With r2SCAN meta-GGA, we obtain for WC-type VN a single-crystal elastic constant C33 of 966.1 GPa, a single-crystal elastic constant C44 of 285.2 GPa, a VRH Poisson's ratio of 0.189, a longitudinal sound velocity v_l (polycrystalline) of 10.72 km/s, a speed of sound (shear waves, polycrystal) of 6.634 km/s and a θ_D^el of 1068 K. Experimentally, VN (B1, Fm-3m) has a Debye temperature of 420 K (calorimetric, computed per mole of metal atoms only, low-temperature specific heat). Experimentally, VN (Fm-3m) has a Poisson's ratio of 0.256 (film, VRH average of measured elastic constants).
Calculations on PdMo2V3 (P4/mmm) with PET-OMat-S (machine-learned potential) yield a single-crystal elastic constant C44 of 44.75 GPa, a VRH Poisson's ratio of 0.365, a longitudinal sound velocity v_l (polycrystalline) of 5.671 km/s, a speed of sound (shear waves, polycrystal) of 2.618 km/s and a θ_D^el of 359.4 K.
Calculations on a neutral Bi-on-Mg antisite in Na3Mg2BiO6 (C2/m) (36-atom cell) with GGA-PBEsol yield a total spin magnetic moment of the cell of 0.977 μ_B and a maximum atom-resolved spin moment of 0.139 μ_B.
With HSE06 hybrid DFT, we obtain for the Zn_{Ag} defect (3-fold site) in AgTeO3 (P2_1/m) (12.5% Zn doping) a calculated largest spacing between adjacent energy levels near the Fermi level of 2.336 eV and a calculated E_LUMO − E_HOMO of 0.000 eV.